First-principles data

LaSc2In3Te6 in Cm, monoclinic by TM → theoretical band gap 0.0 eV
In2Ga3AlP6 in P-4m2, tetragonal, in the In2Ga3AlAs6 lattice by DFT-LDA → theoretical band gap 0.4 eV
LaCuS2 in P3m1, trigonal, applied [0001]–[1-100] shear of +0.75% by HSE06 hybrid DFT → theoretical band gap 2.7 eV
GeS2 in Fdd2, +4.5% shear strain between [001] and [010] by mBJ → theoretical band gap 3.5 eV [measured: unstrained GeS2 (amorphous, glass): optical gap 3.2 eV (approximate)]
KNa2Au3C6 in C2/m, monoclinic by rSCAN → theoretical band gap 1.7 eV
IrO2 in P42/mnm, +1.5% uniaxial strain along [001] by HSEsol+SOC → theoretical band gap 0.0 eV [measured: unstrained IrO2 (rutile, P42/mnm): band gap 0 eV (metallic, no gap)]
Cs2Pd2PtSe4 in Fmmm, orthorhombic, ε_biax = +1.5% in the (010) plane by PBE0 → theoretical band gap 2.5 eV
NaKAuAs in Ama2, orthorhombic by HSE06 hybrid DFT → theoretical band gap 1.3 eV
Ti3Mo2WGe2Si in Amm2, orthorhombic by HSE06 hybrid DFT → theoretical band gap 0.0 eV
V2CO in I41/amd, tetragonal by HISS → theoretical band gap 0.0 eV
YScZr in P3m1 by DFT-LDA → theoretical band gap 0.0 eV
ZnWS4 in C2/c by HSE06 hybrid DFT → theoretical band gap 0.4 eV
TiO2-II in Pbcn, -1% biaxial strain in the (001) plane by r2SCAN meta-GGA → theoretical band gap 3.0 eV [measured: TiO2 (Pbcn): optical gap 3.18 eV (nanostructure, roughly, taken as an indirect gap, at an unstated temperature, by EELS and diffuse reflectance, on a nanocrystalline powder)]
InAl2N3 in P-3m1, trigonal, +1.6% uniaxial strain parallel to [11-20] by SG4 → theoretical band gap 2.4 eV
Ca3PbF8 in Pm-3m, cubic, ε_biax = -0.8% in the (001) plane by B3PW91 → theoretical band gap 6.8 eV
BaSr2Ca3Mg6 in C2/m, monoclinic by r2SCAN meta-GGA → theoretical band gap 0.0 eV
SiO2 in Pna21, orthorhombic by DSH → theoretical band gap 10.9 eV [measured: SiO2 (phase not stated): band gap 9.0 eV (indirect)]
wurtzite GaN in P63mc, hexagonal, ε_biax = -1% in the (10-10) plane by HSE06 hybrid DFT → theoretical band gap 3.3 eV [measured: unstrained GaN (wurtzite, P63mc): band gap 3.4 eV (at Γ)]
VNbWC3 in I4mm, tetragonal, +0.5% uniaxial strain parallel to [100] by HSE06 hybrid DFT → theoretical band gap 0.0 eV
Hf3Sb in Pm-3m, cubic by HSE06 hybrid DFT → theoretical band gap 0.0 eV
W3Rh2Pt in P3m1, trigonal by LDA+SOC → theoretical band gap 0.0 eV
In2Se in P-3m1 by WC → theoretical band gap 0.0 eV
Sn3Si2Ge in Cm by DFT-LDA → theoretical band gap 0.0 eV
KScSeTe in R3m by DFT (PBEsol) → theoretical band gap 0.7 eV
wurtzite-stannite Cu2CdSiS4, +1.5% uniaxial strain parallel to [010] by HSE06 hybrid DFT → theoretical band gap 2.4 eV [measured: unstrained Cu2CdSiS4 (Pmn21): band gap 2.52 eV (powder, UV/Vis/NIR diffuse reflectance)]
Pb2HfSnO6 in Imm2, on the lattice of Pb2HfTiO6 by RS-DDH+SOC → theoretical band gap 2.8 eV
HgMg2S2Se in R3m, rhombohedral by r2SCANh → theoretical band gap 1.7 eV
BaMg2O3 in Immm, orthorhombic by HSE06 hybrid DFT → theoretical band gap 4.7 eV
Sr2CaLaIr in P4/mmm, tetragonal by AM05 → theoretical band gap 0.0 eV
In7P5As2 in R3m, rhombohedral by DFT (PBEsol) (remark: doubtful: the gap is so narrow that the bands may be crossed or inverted) → theoretical band gap 0.1 eV
Re3Si4 in I4/mmm, tetragonal by AM05 → theoretical band gap 0.0 eV
ScIn3Se6 in R3, rhombohedral, in the ScIn3S6 lattice by M08-SO → theoretical band gap 3.9 eV